Simulation summary

We ran HSE06 hybrid DFT on rhombohedral Ba4Se3Cl2 (space group R-3m) and found that its calculated least direct gap is 3.56 eV.
We ran r2SCAN+rVV10 on hexagonal Ta9Ni2S6 (space group P-62m) and found that its density is 10.78 g/cm³, its energy above competing phases is -18 meV/atom, its cohesive energy is 6.93 eV/atom and its states at Fermi level is 0.33 per eV per atom.
We ran r2SCAN+rVV10 on monoclinic V2Rb7Cl11 (space group C2/m) and found that its energy of formation is -2.1 eV per atom.
We ran r2SCAN meta-GGA on CdMnS2 (space group P3m1) and found that its magnetisation with spins free to turn is 0.00 T and its net moment per magnetic atom with spins free to turn is 0.00 μB.
We ran r2SCAN+rVV10 on CdAu2SiTe4 (space group I222) and found that its density is 7.29 g/cm³ and its cohesive energy is 3.12 eV/atom.
We ran HSE06 hybrid DFT on orthorhombic Hg3Rb2Se4 (space group Ibam) and found that its calculated least direct gap is 2.21 eV.
Experiment gives VN (Fm-3m) a bulk modulus of 268 GPa (single crystal, film, Voigt-Reuss-Hill average of measured single-crystal elastic constants). When rock-salt vanadium mononitride (NM calculation) is calculated with r2SCAN meta-GGA, the bulk modulus is 339 GPa.
As measured, TlS (TlS II, α-NaFeO2 type, R-3m) has an optical gap of 1.0 eV (298 K, high-pressure phase retained at ambient pressure, uncertainty 0.1 eV, optical absorption). When hexagonal thallium monosulfide (space group P-62m) is calculated with HSE06 hybrid DFT, the calculated least direct gap is 1.72 eV.
We ran HSE06 hybrid DFT on Rb3YF6 (space group P21/c) and found that its calculated band gap is 8.4 eV.
We ran r2SCAN meta-GGA on NiTi3N4 (space group Pm-3m) and found that its net moment is 0.0 μB per atom.
When ZrS2 (space group P63mc) is calculated with r2SCAN+rVV10, the volume is 23 Å³ per atom.
When hexagonal cesium manganese iodide (space group P63/mmc) is calculated with r2SCAN meta-GGA, the net moment is 0.0 μB per atom.
When beta-barium hexafluorozirconate is calculated with HSE06 hybrid DFT, the calculated least direct gap is 8.76 eV.
We ran r2SCAN meta-GGA on tetragonal ZnMgSe2 (space group I-42d) and found that its volume is 24 Å³ per atom.
When CoAsS (Pca21) is measured, the volume is 14.51 Å³/atom (diffraction). We ran DFT (PBE) on CoAsS (space group Pca21) and found that its volume is 14 Å³ per atom.
We ran r2SCANh on tetragonal PtLi2H4 (space group I4/mmm) and found that its calculated least direct gap is 3.34 eV, its density is 5.37 g/cm³ and its energy above competing phases is -14 meV/atom.
We ran r2SCAN meta-GGA on hexagonal Na3Bi2P3O12 (space group P63/m) and found that its density is 4.65 g/cm³, its energy above competing phases is 54 meV/atom and its cohesive energy is 4.78 eV/atom.
We ran r2SCAN+U on CrV5O10 (space group P-1) and found that its energy of formation is -2.5 eV per atom.
When hexagonal Be3Ni2U (space group P6/mmm) is calculated with r2SCAN meta-GGA, the energy of formation is -0.2 eV per atom.
We ran HSE06 hybrid DFT on TlPbO2Cl (space group P21/m) and found that its calculated band gap is 2.3 eV.
When rhombohedral PdNiRb2F6 (space group R-3m) is calculated with r2SCAN+U, the largest atomic moment is 1.74 μB, the magnetisation is 0.15 T and the lead of parallel spins over the best other order is -85 meV per magnetic atom.
We ran r2SCAN+rVV10 on triclinic SiBS4 (space group P1) and found that its energy of formation is -0.5 eV per atom.
We ran r2SCAN meta-GGA on orthorhombic YbLiSb (space group Pnma) and found that its net moment is 0.0 μB per atom.
When vacancy-ordered double perovskite cesium zirconium bromide is calculated with r2SCAN meta-GGA, the net moment is 0.0 μB per atom.
When triclinic Pb9C36ClF17 (space group P1) is calculated with r2SCAN+rVV10, the net moment is 0.0 μB per atom.
When YCo3ZnB (space group P6/mmm) is calculated with r2SCAN meta-GGA (remark: the magnetic order is undecided), the largest atomic moment is 0.97 μB, the magnetisation is 0.33 T, the size of the spin polarisation at Fermi level is 43 % and the lead of parallel spins over the best other order is 4 meV per magnetic atom.
We ran r2SCAN meta-GGA on YCo4P2 (space group P42/mnm) and found that its density is 7.12 g/cm³, its cohesive energy is 4.95 eV/atom and its states at Fermi level is 0.52 per eV per atom.
We ran DFT (PBEsol) on BiUTaO6 (space group P-1) and found that its density is 10.13 g/cm³ and its states at Fermi level is 0.70 per eV per atom.
We ran r2SCAN+rVV10 on orthorhombic rubidium lead triiodide (space group Cmcm) and found that its energy of formation is -1.1 eV per atom.
We ran DFT (PBE) on tetragonal Co2NdBaO6 (space group P4/mmm) and found that its energy of formation is -1.9 eV per atom.
We ran r2SCAN+U on orthorhombic RhNi2LiO4 (space group Cmmm) and found that its energy of formation is -1.4 eV per atom.
We ran r2SCAN meta-GGA on orthorhombic Re2VB (space group Cmcm) and found that its energy of formation is -0.4 eV per atom.